Cd2 Hg1 Mg1 Te4 (Cm), +2.4% uniaxial strain along [001] by PBEsol → longest Te–neighbour distance in the first coordination sphere 2.834 Å, average transverse strain -0.795 %
Al2 Cl9 Ga1 (P-3m1) by PET-MAD-S 1.6 (machine-learned potential) → E_f -1.30 eV/atom
Fe1 Na1 O8 Sn3 (Cm) by r2SCAN → maximum site-projected spin moment 4.130 μ_B
ordered Mo0.5W0.5O3 (P4/mmm), +1.5% biaxial strain in the (001) plane by r2SCAN → strain-induced change in total energy 12.28 meV atom⁻¹, mean in-plane normal stress in the tension-positive convention 9.220 GPa
ordered W0.75Mo0.25S2 (Imm2) by PBE+D3(BJ) → volume 17.4 A^3/atom
K3CoV2O8 (C2/m) by PBE+U → E_f -2.16 eV/atom
Au (I4/mmm) by revPBE (remark: doubtful: it relaxed to a cell whose proportions differ from the given one's by over 8%) → volume 18.6 A^3/atom; vs measured: Au (Fm-3m): volume 16.96 Å³/atom (diffraction)
CoNiB (Ima2), -1% biaxial strain in the (001) plane by MACE-MPA-0 (machine-learned potential) → strain-induced change in total energy 2.153 meV atom⁻¹, mean in-plane normal stress in the tension-positive convention -3.990 GPa
ordered Hf0.5Zr0.5Se2 (Cmmm), at 4 GPa by PBEsol → volume 24.4 A^3/atom
rock-salt ScBi (Fm-3m), -0.5% uniaxial strain along [111] by PBE → frequency of the lowest Γ-point optical mode (negative values denote imaginary frequencies) 180.5 cm⁻¹
Mo2 N3 Ti1 (P2/m) by PBE → volume 10.0 A^3/atom
I1 Tl1, sheet, +3% biaxial strain in its plane by SCAN → strain-induced change in total energy 9.755 meV atom⁻¹, average in-plane stress (tensile positive) 0.785 N/m
As1 Br1 Zn2 (R3m) by r2SCAN → computed band gap E_g 0.00 eV
GaAlP2 (R3m), -1.5% biaxial strain in the (0001) plane by SevenNet-0 (machine-learned potential) → strain-induced change in total energy 4.303 meV atom⁻¹, mean in-plane normal stress in the tension-positive convention -2.212 GPa
Co3 Ge2 Pt1 Si2 (Pm), at 6 GPa by PBEsol → volume 12.5 A^3/atom
SnGeSi3 (R3m) by MACE-MPA-0 (machine-learned potential) (remark: without LO-TO splitting) → top zone-centre optical mode 406 cm⁻¹